Q: What does GW (G₀W₀@LDA) give for tetragonal bismuth oxide iodide?
A: The calculated direct band gap is 2.845 eV.
In experiments on it, the smallest direct gap is 1.94 eV (298 K, optical absorption).

Q: What does DFT (LDA) give for Cl$_{2}$ILi (R-3m, #166) (remark: without LO-TO splitting)?
A: The ω$_{max}$(Γ) is 443 1/cm.

Q: What does DFT (r2SCAN) give for IrSi$_{2}$Ti (P2$_{1}$/m, #11) (-1% biaxial strain in the (001) plane)?
A: The mean density of states in a window of roughly ±0.2 eV centred on E$_{F}$ is 0.505 states/eV per atom, the elastic strain energy is 2.348 meV/atom and the mean in-plane stress σ$_{∥}$ (positive = tensile) is -2.431 GPa.

Task: estimate the RPBE result for high-temperature clinoenstatite (magnesium metasilicate) (C2/c, #15) (+1% uniaxial strain along [100]).
Answer: calculated energy gap 4.81 eV
Experimentally, unstrained MgSiO3 (enstatite, Pbca) has a band gap of 8.8 eV (300 K, normal-incidence specular reflectance).

Task: estimate the DFT (r2SCAN) result for AlAs$_{2}$In$_{3}$N$_{2}$ (C2, #5).
Answer: mass density 5.853 g/cm³, average nearest-neighbor distance 2.159 Å, unit-cell parameter a 11.63 Å, unit-cell parameter b 5.512 Å, unit-cell parameter c 5.374 Å and interaxial angle β in the conventional cell 115.2 degrees

Task: estimate the revPBE+D3(BJ) result for a sheet of BiSb5Se3Te6.
Answer: valence band maximum below the vacuum level 4.93 eV

Task: estimate the SCAN result for Co$_{2}$FeSe$_{4}$ (C2/m, #12).
Answer: mean density of states in a window of roughly ±0.2 eV centred on E$_{F}$ 0.398 states/eV per atom, spin polarization ratio near the Fermi energy 13.60 % and maximum local spin moment 2.754 μ_B

Q: What does SevenNet-0+D3(BJ) (machine-learned potential) give for ordered ZnSe$_{0.25}$S$_{0.75}$ (P-43m, #215)?
A: The atomic volume is 20.3 Å³ per atom.

Task: estimate the hybrid DFT (HSE06) result for ordered Sn$_{0.5}$Ge$_{0.5}$S$_{2}$ (P3m1, #156).
Answer: calculated energy gap 1.44 eV

Q: What does DFT (LDA) give for GaN (gallium nitride) (remark: without LO-TO splitting)?
A: The ω$_{max}$(Γ) is 720 1/cm.
When it is measured, the highest zone-centre phonon is 692 cm⁻¹ (300 K, inelastic x-ray scattering).

Task: estimate the DFT-PBE result for Nb$_{2}$Ta (Fmmm, #69) (-1.6% biaxial strain in the (001) plane).
Answer: mean density of states in a window of roughly ±0.2 eV centred on E$_{F}$ 1.453 states/eV per atom, mean magnitude of the group velocity on the Fermi surface 4.617 10⁵ m/s, elastic strain energy 6.226 meV/atom and mean in-plane stress σ$_{∥}$ (positive = tensile) -3.437 GPa

Q: What does DFT (LDA) give for Ga$_{2}$Ge$_{2}$O$_{5}$ (P-3m1, #164) (remark: doubtful: it includes the strain energy of another functional's geometry)?
A: The formation energy is -1.36 eV per atom.

Q: What does DFT-PBE give for cubic LaAlO3 (Pm-3m) (+1.6% biaxial strain in the (001) plane)?
A: The elastic strain energy is 6.351 meV/atom and the mean in-plane stress σ$_{∥}$ (positive = tensile) is 5.397 GPa.

Q: What does DFT-PBEsol give for Mg$_{2}$O$_{6}$TiZr (Fm-3m, #225) (remark: doubtful)?
A: The directionally averaged hole effective mass (harmonic mean) is 1.521 m₀.

Task: estimate the DFT-PBEsol result for HfZrO4 (P21) (-3.6% biaxial strain in the (001) plane).
Answer: CBM effective mass 1.61 m₀

Q: What does rev-vdW-DF2 give for NbO$_{6}$Sr$_{2}$Ti (P4/mmm, #123) (+3% biaxial strain in the (110) plane, other dimensions held) (remark: doubtful: the k-mesh, or the interpolation on it, may be too coarse)?
A: The mean density of states in a window of roughly ±0.2 eV centred on E$_{F}$ is 0.208 states/eV per atom.

Task: estimate the PET-OMAD-S (machine-learned potential) result for CuZr (Cm, #8) (-0.5% biaxial strain in the (001) plane).
Answer: atomic volume 16.8 Å³ per atom

Q: What does DFT-PBEsol give for AgCrTe$_{4}$Zr (P2/m, #10) (remark: doubtful: it includes the strain energy of another functional's geometry)?
A: The formation energy is -0.35 eV per atom.

Task: estimate the PET-OMat-S (machine-learned potential) result for B2 FeV (-1.5% biaxial strain in the (001) plane).
Answer: atomic volume 11.8 Å³ per atom
When unstrained FeV (Pm-3m) is measured, the volume is 12.32 Å³/atom (diffraction).

Q: What does PBE+D3(BJ) give for MoSSe$_{3}$W (P3m1, #156) (+1.6% uniaxial strain along [11-20])?
A: The elastic strain energy is 2.750 meV/atom and the axial stress under uniaxial loading (tensile positive) is 2.907 GPa.

Task: estimate the revTPSS result for LiNO3 (R3m).
Answer: calculated energy gap 2.76 eV

Q: What does PBE0@PBE give for Zn2SSe (R3m)?
A: The calculated energy gap is 3.31 eV.

Task: estimate the DFT-PBEsol result for ordered In$_{0.75}$Ga$_{0.25}$N (P3m1, #156) (+1.2% biaxial strain in the (10-10) plane).
Answer: atomic volume 14.7 Å³ per atom

Q: What does DFT (r2SCAN) give for MgO$_{6}$Ti$_{2}$Zn (C2/c, #15)?
A: The directionally averaged hole effective mass (harmonic mean) is 3.536 m₀.

Task: estimate the DFT-PBE result for FeNi$_{3}$ (Fm-3m, #225) (remark: doubtful).
Answer: mean density of states in a window of roughly ±0.2 eV centred on E$_{F}$ 0.987 states/eV per atom and spin polarization ratio near the Fermi energy -57.17 %

Q: What does PBE+D3(BJ) give for S$_{4}$SnV (P2/m, #10) (-0.8% uniaxial strain along [001])?
A: The longest V–X distance (X = first-shell neighbor) is 2.394 Å and the average strain perpendicular to the loading direction is 0.259 %.

Q: What does rev-vdW-DF2 give for GeBi3SbTe7 (P3m1)?
A: The directionally averaged hole effective mass (harmonic mean) is 0.080 m₀.

Q: What does DFT-PBEsol give for Fe$_{2}$Ga (Cmmm, #65)?
A: The mean density of states in a window of roughly ±0.4 eV centred on E$_{F}$ is 0.863 states/eV per atom and the maximum local spin moment is 1.951 μ_B.

Task: estimate the hybrid DFT (HSE06) result for a nanosheet of B$_{2}$NP.
Answer: CBM depth below vacuum 2.77 eV

Q: What does SevenNet-l3i5 (machine-learned potential) give for CdSrCrBiSe6 (F-43m)?
A: The formation energy is -0.30 eV per atom.

Q: What does r2SCAN+rVV10 give for BiCoMn (Pnma, #62)?
A: The total magnetic moment per atom is 1.68 μB/atom.

Task: estimate the rev-vdW-DF2 result for Ga4P3 (R-3m).
Answer: atomic volume 17.6 Å³ per atom